Simulation summary

Formula, Space group, Case, Method, Remark, ω_max(Γ) [cm⁻¹], lab value
rhombohedral NaIF6, R-3, -, PET-MAD-S 1.6+D3(BJ) (machine-learned potential), without LO-TO splitting, 574, -
cubic PtS2, Fd-3m, -, PET-OMAD-S (machine-learned potential), without LO-TO splitting, 337, "PtS2 (P-3m1): highest zone-centre phonon 343 cm⁻¹ (film, Raman)"
monoclinic ScAlGe2O7, C2, -, r²SCAN, without LO-TO splitting, 949, -
Rb2AsAgCl6, Fm-3m, -, r²SCAN, without LO-TO splitting, 281, -
rhombohedral Al3AgZr2, R-3m, -, EAM (force field), without LO-TO splitting, 382, -
monoclinic In4B2N4AsP, Cm, -, GGA-PBEsol, without LO-TO splitting, 918, -
tetragonal AlTlBeSe4, I-4, -, PET-OMAD-S (machine-learned potential), without LO-TO splitting, 481, -
cubic RuBa2H6, Fm-3m, -, HSE, without LO-TO splitting, 1729, -
trigonal IrCsO2, P-3m1, -, SevenNet-l3i5 (machine-learned potential), without LO-TO splitting, 521, -
cubic AgY2Ga, Fm-3m, -, r²SCAN, without LO-TO splitting, 155, -
rhombohedral AgLu2C, R-3m, -, GGA-PBEsol, without LO-TO splitting, 447, -
cubic SiF4, I-43m, at 6 gigapascals, HSE06+D3, without LO-TO splitting, 992, -
cubic PtMoNbTi, F-43m, -, HSE, without LO-TO splitting, 234, -
ZnGa2SiP4, I-42m, -, MACE-MPA-0+D3(BJ) (machine-learned potential), without LO-TO splitting, 447, -
tetragonal AlGaSc3N5, I4mm, -, HSE, without LO-TO splitting, 799, -
hexagonal Ag2Y2Te, P-6m2, lattice parameters set to Y2Cu2Te values, GGA-PBEsol, without LO-TO splitting, 345, -